First-principles data

| Formula | Symmetry | Case | Functional | Result | experiment |
|---|---|---|---|---|---|
| Ni5 Si1 | Pmmn | - | PBEsol | density of states within about 0.4 eV of the Fermi level 1.253 states/eV per atom; largest spin moment on one atom 0.001 μB | - |
| Al2 C4 W3 Zr3 | P-3m1 | substitutional hafnium impurity at the tungsten site (Hf_W) (6-fold site), 1 out of 12 | r2SCAN | lattice constant a 3.154 Å; lattice constant c 19.29 Å; mean distance from the doped site to its 6 nearest neighbours 2.251 Å; change in volume per atom 0.833 % | - |
| Cu2 I4 Zn1 | I-42m | substitutional calcium impurity at the copper site (Ca_Cu), 1 out of 10 | N12 | theoretical widest gap near the Fermi level 1.794 eV; theoretical gap between filled and empty levels 0.000 eV | Cu2 I4 Zn1 (I-42m): band gap = 3.1 eV (film, optical absorption) |
| Al2 Se3 Te1 Zn1 | P1 | substitutional silver impurity at the zinc site (Ag_Zn), 1 out of 5 | BLYP+D3(BJ) | net spin moment of the cell 0.997 μB; largest spin moment on one atom 0.350 μB | - |
| Os1 P4 Ru1(110) slab | P2/m | 5.0 Å thick film | HSE06 | theoretical band gap 0.53 eV | - |
| O4 Sc1 V1 | C2/c | substitutional iridium impurity at the vanadium site (Ir_V), 1 out of 4 | r2SCAN | lattice constant a 6.606 Å; lattice constant b 10.54 Å; lattice constant c 4.801 Å; mean distance from the doped site to its 4 nearest neighbours 1.914 Å; change in volume per atom 0.583 % | - |
| Ca1 Ga1 In1 Pd2 | P4/nmm | - | r2SCAN | lattice constant a 4.398 Å; lattice constant c 10.55 Å; density 7.122 g/cm³; mean distance to the nearest neighbour 2.683 Å; shortest distance between two atoms 2.442 Å | - |
| Al1 Ge2 V8 | C2/m | - | r2SCAN | shortest distance between two atoms 2.454 Å | - |
| C3 Mo2 Zr2 | P-1 | substitutional boron impurity at the carbon site (B_C) (next to 3 Mo and 3 Zr), 1 out of 15 | PET-OMat-S (machine-learned potential) | substitution energy 0.32 eV | - |
| Cu1 Ga1 O4 Sn2(100) slab | C2/m | 11.3 Å thick film | PBEsol | electron affinity 3.37 eV | - |
| θ-Al2O3(100) slab | - | 11.5 Å thick film | PBEsol+D3(BJ) | electron affinity 2.46 eV | Al2O3 (amorphous): electron affinity = 3 eV |
| Mg2CdHgSe4 | I-4 | - | PET-OMAD-S (machine-learned potential) | shear modulus (Hill average) 13.12 GPa; Young's modulus (Hill average) 36.06 GPa; elastic constant C11 57.10 GPa; elastic constant C12 42.90 GPa; elastic constant C13 43.26 GPa; elastic constant C33 59.34 GPa | - |